Simulation summary

MgNiO$_2$ (No. 141) was studied in HSE06 hybrid DFT (remark: not the ground state), where its highest spin moment of any atom equals 1.748 μ_B.
Within PBEsol0, Co2As2O7 (C2/m) (at 15 GPa) is found to have a highest spin moment of any atom of 2.666 μ_B.
WCu5 (R32) (on the lattice of WPt5) was studied in vdW-DF-cx, where its highest spin moment of any atom equals 0.002 μ_B.
BaVO2H (P4/mmm) was studied in HSE06 hybrid DFT, where its highest spin moment of any atom equals 1.582 μ_B.
CeSeH (P63/mmc) was studied in HSE06 hybrid DFT, where its highest spin moment of any atom equals 0.971 μ_B.
Within LDA+U, SrFe$_2$S$_4$ (No. 87) (on the lattice of BaFe2S4) is found to have a highest spin moment of any atom of 3.709 μ_B.
Ag$_2$FeBr$_4$ (No. 65) was studied in HSE06 hybrid DFT, where its highest spin moment of any atom equals 3.724 μ_B.
In the lab, NiWO4 (P2/c) shows an ordered moment of 2.25 μB (for Ni, by neutron diffraction, on a single crystal). monoclinic NiWO$_4$ (+1.5% biaxial strain in the (100) plane) was studied in vdW-DF2 (remark: not the ground state), where its highest spin moment of any atom equals 1.576 μ_B, its total energy per atom referenced to zero strain equals 3.828 meV/atom and its mean in-plane stress σ$_∥$ (positive = tensile) equals 3.666 GPa.